[LDA+U] TiO2 in Pna21, +2% uniaxial strain along [010]: theoretical minimum vertical band gap = 3.644 eV; vs experimental value: unstrained TiO2 (anatase, I41/amd): smallest direct gap = 3.5 eV
[HSE06] Ti2Ru3In in P4/mmm (remark: without LO-TO splitting): highest Γ-point phonon frequency = 361 cm^-1
[LAK] Al₄HfV₂ in I4/mmm, tetragonal (remark: doubtful: it includes the strain energy of another functional's geometry): heat of formation = -0.42 eV/atom
[r²SCAN+SOC] Pd₂Ti₃W in Cmmm, orthorhombic, under 4.5 GPa pressure: average volume per atom = 15.2 Å^3/atom
[LDA] Co3NiCu8 in P-3m1: net spin moment = 0.40 μ_B/atom
[WC] Ga₅HfRu in P4/mmm, tetragonal: heat of formation = -0.40 eV/atom
[r2SCAN] HgS₆SeZn₆ in R3m, rhombohedral: average volume per atom = 20.8 Å^3/atom
[PET-OMAD-S (machine-learned potential)] CaSiN₂ (calcium silicon nitride) in I-42d, tetragonal (remark: without LO-TO splitting): highest Γ-point phonon frequency = 898 cm^-1
[r²SCAN-L] Ag₂InMgZr₈ in I4/mmm, tetragonal (remark: doubtful: it includes the strain energy of another functional's geometry): heat of formation = -0.11 eV/atom
[SevenNet-l3i5 (machine-learned potential)] Cd₅PbSe₆ in C2/m, monoclinic: bulk elastic modulus = 57 GPa
[r2SCAN] L12 Pt3Ag in Pm-3m, -1% uniaxial strain along [110]: average Fermi velocity = 4.375 10⁵ m/s, E_strain = 0.918 meV/atom, tension-positive uniaxial stress = -1.932 GPa
[r2SCAN] AlCuIrPt in Pmmm, orthorhombic: DOS within ~0.2 eV of EF = 0.397 states/eV per atom, average Fermi velocity = 4.323 10⁵ m/s
[optB86b-vdW] NiAs-type scandium monotelluride, +1.5% strain applied along the [11-20] axis: DOS within ~0.2 eV of EF = 0.877 states/eV per atom
[r2SCAN] BaInSr₂ in I4/mmm, tetragonal: heat of formation = -0.29 eV/atom
[Vashishta (force field)] wurtzite InP in P63mc, +0.75% uniaxial strain along [1-100] (remark: without LO-TO splitting): highest Γ-point phonon frequency = 357 cm^-1; vs experimental value: unstrained InP (zinc blende, F-43m): highest zone-centre phonon = 302 cm⁻¹ (confocal micro-Raman)
[SevenNet-l3i5 (machine-learned potential)] CsNi₂O₄Rb₃ in Amm2, orthorhombic: lowest zone-centre optic mode frequency (negative when imaginary) = 31.22 cm^-1
[HISS] HfO₆SnTi in P312, trigonal, under 3 GPa pressure: theoretical minimum vertical band gap = 5.009 eV
[r2SCAN] AlC₂Ta₃ MAX phase, +0.5% strain applied along the [0001] axis (remark: without LO-TO splitting): highest Γ-point phonon frequency = 696 cm^-1
[HISS] Cr₂NbTa₃ in P4/mmm, tetragonal (remark: doubtful: the k-mesh, or the interpolation on it, may be too coarse): lowest zone-centre optic mode frequency (negative when imaginary) = -50.57 cm^-1
[HSE12] InGa3Al2As6 in Pmm2: theoretical bandgap energy = 1.69 eV
[PBEsol] Mo₂NbPt in Ama2, orthorhombic: lowest zone-centre optic mode frequency (negative when imaginary) = 73.47 cm^-1
[r2SCAN] Au₄BaSr in C2/m, monoclinic: a-axis lattice constant = 9.614 Å, length of lattice vector b = 8.099 Å, lattice parameter c = 4.755 Å, calculated density = 10.42 g/cc, average nearest-neighbor distance ⟨dNN⟩ = 2.974 Å, Ba–neighbour distance averaged over the 12 closest atoms = 3.448 Å
[SG4] Ag₄Pt₅ in I4/mmm, tetragonal: DOS within ~0.4 eV of EF = 0.780 states/eV per atom
[PBEsol] Li4BaSr3P4 in C2/m (remark: doubtful: differences from other cells or methods may come from unequal k-meshes, smearings or other settings): mean linear expansion coefficient α at 300 K = 13.30 ppm/K, Grüneisen constant γ at 300 K = 1.097
[HSE06] YInO3 in Pnma, at 4.5 GPa: theoretical minimum vertical band gap = 4.500 eV
[SOGGA] HfMgO₅Si in Cc, monoclinic, under 12 GPa pressure: theoretical bandgap energy = 4.50 eV
[CAM-B3LYP] F (elemental fluorine) in P6₃/m, hexagonal, under 4 GPa pressure: theoretical minimum vertical band gap = 10.11 eV
[HSE06] Cd₄STe₄Zn in R3m, rhombohedral, biaxial ε∥ = -1.5%, (11-20) plane: a-axis lattice constant = 4.448 Å, lattice parameter c = 54.29 Å, calculated density = 5.584 g/cc, average nearest-neighbor distance ⟨dNN⟩ = 2.679 Å, shortest center-to-vertex distance in the Zn coordination polyhedron = 2.641 Å, maximum first-shell Zn–neighbour separation r_max = 2.709 Å
[LDA] BaCuGaNi in R3m, rhombohedral, same cell size and shape as BaIrNiGa: DOS within ~0.2 eV of EF = 0.689 states/eV per atom, average Fermi velocity = 4.279 10⁵ m/s
[LDA] Ag₂Al₂SSe₃ in C2, monoclinic (remark: doubtful: it includes the strain energy of another functional's geometry): heat of formation = -0.61 eV/atom
[PBEsol] As₃Cd₂Cs₄Mg₂P in Fmm2, orthorhombic: a-axis lattice constant = 9.108 Å, length of lattice vector b = 9.110 Å, lattice parameter c = 17.23 Å, calculated density = 4.928 g/cc, average nearest-neighbor distance ⟨dNN⟩ = 2.989 Å
[PBEsol] Na2LiP in P63/mmc (remark: without LO-TO splitting): highest Γ-point phonon frequency = 351 cm^-1